Crystal  Space group  System  Functional  Remark  Computed bandgap [eV]  observed
2H-zinc monoselenide  -  (10-10)-oriented surface, 13.8 Å slab  HSE06@PBE  -  2.69  bulk ZnSe (wurtzite, P63mc): band gap = 2.8 eV (0 K, direct)
Pt2ZrSe3Te3  Cm, no. 8  ultrathin sheet, 2 layers thick  LDA  doubtful: the gap is so narrow that the bands may be crossed or inverted  0.06  -
ordered Sn0.25Ge0.75  P3m1, no. 156  (11-20)-oriented surface, 8.3 Å slab, dangling bonds saturated with H  PBEsol  -  1.11  -
SnGe2N4  Imma, no. 74  -  PBEsol  -  0.72  -
beta-trigermanium tetranitride  -  -  HSE06+D3(BJ)  -  3.23  -
rock-salt rubidium fluoride  Fm-3m, no. 225  -  HSE06@PBE  -  7.82  band gap = 10.35 eV (NaCl structure)
B1 magnesium monoxide  -  -  HSEsol  -  6.41  band gap = 7.8 eV
CdBiS2Cl  Pnma  -  HSE06@PBE  -  2.89  -
Al2Ga2InAs5  Cm, no. 8  -  HSE06@PBE  -  1.21  -
AlBN2  Cm, no. 8  (010)-oriented surface, 4.1 Å slab  LDA  -  1.17  -
GaInSeTe  R3m, no. 160  -  HSE06@PBE  -  1.06  -
MgZn2Te3  P3m1  (11-20) surface, 8.7 Å film  HSE06@PBE  -  2.84  -